Computed values

SnSi5N8 (Pm), +6.75% shear strain between [010] and [001]
functional: HSE06
lowest photon energy hν with α ≥ 10 μm⁻¹: 5.864 eV
optical reflectance for 589 nm light: 11.04 %
refractive index at 589 nm: 1.995
optical constant k at λ = 589 nm: 0.000
refractive index at 193 nm: 2.433
optical constant k at λ = 193 nm: 0.267

SrSbAsO₆ (P312), under +3% shear between [11̄00] and [0001]
functional: HSE06
lowest photon energy hν with α ≥ 10 μm⁻¹: 5.900 eV
optical reflectance for 589 nm light: 7.962 %
refractive index at 589 nm: 1.786
optical constant k at λ = 589 nm: 0.000
refractive index at 193 nm: 2.150
optical constant k at λ = 193 nm: 0.306

SnCdCl₆ (R3̄), constrained to the CdRhCl₆ lattice
functional: r²SCAN
lowest photon energy hν with α ≥ 10 μm⁻¹: 3.531 eV
optical reflectance for 589 nm light: 12.84 %
refractive index at 589 nm: 2.116
optical constant k at λ = 589 nm: 0.000
refractive index at 193 nm: 2.318
optical constant k at λ = 193 nm: 0.555

WMn₃O₆ (R3̄)
functional: r²SCAN
remark: not the ground state
lowest photon energy hν with α ≥ 10 μm⁻¹: 1.513 eV
refractive index at 589 nm: 2.296
refractive index at 193 nm: 2.107

Ag3HfF7 (R3m)
functional: r2SCANh
lowest photon energy hν with α ≥ 10 μm⁻¹: 4.045 eV
optical reflectance for 589 nm light: 6.864 %
refractive index at 589 nm: 1.710
optical constant k at λ = 589 nm: 0.000
refractive index at 193 nm: 1.855
optical constant k at λ = 193 nm: 0.181

PbCd₂Se₂Te (P3m1)
functional: SCAN
lowest photon energy hν with α ≥ 10 μm⁻¹: 1.841 eV
optical reflectance for 589 nm light: 29.34 %
refractive index at 589 nm: 3.162
optical constant k at λ = 589 nm: 0.760
refractive index at 193 nm: 1.645
optical constant k at λ = 193 nm: 1.509

Lu₂S₃ (Pnma), constrained to the Sb₂S₃ lattice
functional: r2SCAN+D3(BJ)
lowest photon energy hν with α ≥ 10 μm⁻¹: 3.012 eV
optical reflectance for 589 nm light: 23.71 %
refractive index at 589 nm: 2.898
refractive index at 193 nm: 2.120
optical constant k at λ = 193 nm: 1.926

ordered In₀.₂₅Ga₀.₇₅P₀.₂₅Sb₀.₇₅ (Amm2)
functional: PBE0
lowest photon energy hν with α ≥ 10 μm⁻¹: 2.433 eV
optical reflectance for 589 nm light: 33.89 %
refractive index at 589 nm: 3.768
refractive index at 193 nm: 1.580
optical constant k at λ = 193 nm: 2.891

epsilon-Bi₂O₃ (Pccn), -1% [100] uniaxial strain
functional: r²SCAN
lowest photon energy hν with α ≥ 10 μm⁻¹: 3.555 eV
optical reflectance for 589 nm light: 17.77 %
refractive index at 589 nm: 2.458
optical constant k at λ = 589 nm: 0.000
refractive index at 193 nm: 2.160
optical constant k at λ = 193 nm: 1.507
expt.: unstrained Bi2O3 (monoclinic, P21/c): refractive index = 2.45 (at 589 nm, only one index listed)

Ti₂CaO₅ (P1̄)
functional: HSE06
lowest photon energy hν with α ≥ 10 μm⁻¹: 4.778 eV
optical reflectance for 589 nm light: 13.32 %
refractive index at 589 nm: 2.150
optical constant k at λ = 589 nm: 0.000
refractive index at 193 nm: 2.304
optical constant k at λ = 193 nm: 0.993

BSe (Fmm2)
functional: rev-vdW-DF2
lowest photon energy hν with α ≥ 10 μm⁻¹: 3.304 eV
optical reflectance for 589 nm light: 24.67 %
refractive index at 589 nm: 2.974
optical constant k at λ = 589 nm: 0.000
refractive index at 193 nm: 2.259
optical constant k at λ = 193 nm: 2.536

V₂ZrBaO₈ (P3̄m1)
functional: HSE06
lowest photon energy hν with α ≥ 10 μm⁻¹: 4.895 eV
optical reflectance for 589 nm light: 10.76 %
refractive index at 589 nm: 1.976
optical constant k at λ = 589 nm: 0.000
refractive index at 193 nm: 2.223
optical constant k at λ = 193 nm: 1.015

In4Al2Sb3As3 (P-4m2), +2.4% biaxial strain in the (001) plane
functional: M08-HX
lowest photon energy hν with α ≥ 10 μm⁻¹: 3.197 eV
optical reflectance for 589 nm light: 24.52 %
refractive index at 193 nm: 3.271
optical constant k at λ = 193 nm: 3.169

tetragonal BiOBr (P4/nmm), -1.5% biaxial strain in the (001) plane
functional: evGW0@r2SCAN
lowest photon energy hν with α ≥ 10 μm⁻¹: 5.223 eV
optical reflectance for 589 nm light: 16.52 %
refractive index at 589 nm: 2.370
optical constant k at λ = 589 nm: 0.000
refractive index at 193 nm: 3.372
optical constant k at λ = 193 nm: 1.637
expt.: BiOBr (layered BiOBr, P4/nmm): refractive index = 2.2 (nanostructure, at 1550 nm, in the basal plane, spectral ellipsometry)

antifluorite Mg₂Ge (Fm3̄m), +1% [001] uniaxial strain
functional: mTASK
lowest photon energy hν with α ≥ 10 μm⁻¹: 3.185 eV
optical reflectance for 589 nm light: 29.00 %
refractive index at 589 nm: 3.334
optical constant k at λ = 589 nm: 0.000
refractive index at 193 nm: 0.976
optical constant k at λ = 193 nm: 2.576
expt.: unstrained Mg2Ge (Fm-3m): refractive index = 3.9 (at 550 nm, approximate value)

KCO2H (Cmcm)
functional: HSE06
lowest photon energy hν with α ≥ 10 μm⁻¹: 7.304 eV
optical reflectance for 589 nm light: 3.753 %
refractive index at 589 nm: 1.480
optical constant k at λ = 589 nm: 0.000
refractive index at 193 nm: 1.672
optical constant k at λ = 193 nm: 0.002

NiPtTi₂Si₂ (R3m), +2.4% [112̄0] uniaxial strain
functional: HSE12s
remark: doubtful: the result may have an error that comes from the set-up or the analysis
lowest photon energy hν with α ≥ 10 μm⁻¹: 1.771 eV
optical reflectance for 589 nm light: 52.20 %
refractive index at 589 nm: 5.768
optical constant k at λ = 589 nm: 1.570
refractive index at 193 nm: 2.076
optical constant k at λ = 193 nm: 2.238

In₂ZnS₂TeSe (P1)
functional: HSE06
lowest photon energy hν with α ≥ 10 μm⁻¹: 3.085 eV
optical reflectance for 589 nm light: 21.61 %
refractive index at 589 nm: 2.736
optical constant k at λ = 589 nm: 0.043
refractive index at 193 nm: 2.305
optical constant k at λ = 193 nm: 1.924

HfO2 (Pa-3), on the lattice of PtO2
functional: r²SCAN
lowest photon energy hν with α ≥ 10 μm⁻¹: 5.793 eV
optical reflectance for 589 nm light: 14.36 %
refractive index at 589 nm: 2.220
optical constant k at λ = 589 nm: 0.000
refractive index at 193 nm: 3.420
optical constant k at λ = 193 nm: 1.047
expt.: unstrained HfO2 (phase not stated): refractive index = 2.08 (at 600 nm, 298 K)

delafossite AlAgO₂ (R3̄m), +1.5% [112̄0] uniaxial strain
functional: DSH
lowest photon energy hν with α ≥ 10 μm⁻¹: 5.008 eV
optical reflectance for 589 nm light: 13.14 %
refractive index at 589 nm: 2.137
optical constant k at λ = 589 nm: 0.000
refractive index at 193 nm: 2.350
optical constant k at λ = 193 nm: 2.085

ZnTl₂F₄ (I4/mmm), -2% biaxial strain parallel to (001)
functional: HSEsol
lowest photon energy hν with α ≥ 10 μm⁻¹: 4.872 eV
optical reflectance for 589 nm light: 9.304 %
refractive index at 589 nm: 1.878
optical constant k at λ = 589 nm: 0.000
refractive index at 193 nm: 1.814
optical constant k at λ = 193 nm: 1.119

ZrHf₂SiS₈ (P4̄2m)
functional: HSE06
lowest photon energy hν with α ≥ 10 μm⁻¹: 2.908 eV
optical reflectance for 589 nm light: 29.18 %
refractive index at 589 nm: 3.312
optical constant k at λ = 589 nm: 0.334
refractive index at 193 nm: 2.293
optical constant k at λ = 193 nm: 2.203

ordered Cd₀.₅Zn₀.₅Te (P4̄m2), [110] axis strained by +3%, remaining dimensions unchanged
functional: HSEsol
lowest photon energy hν with α ≥ 10 μm⁻¹: 2.700 eV
optical reflectance for 589 nm light: 26.14 %
refractive index at 589 nm: 3.080
optical constant k at λ = 589 nm: 0.179
refractive index at 193 nm: 1.891
optical constant k at λ = 193 nm: 2.324

CdPb₃Se₄ (Amm2), under 4 GPa pressure
functional: r²SCAN
lowest photon energy hν with α ≥ 10 μm⁻¹: 1.701 eV
optical reflectance for 589 nm light: 48.41 %
refractive index at 193 nm: 1.160
optical constant k at λ = 193 nm: 1.978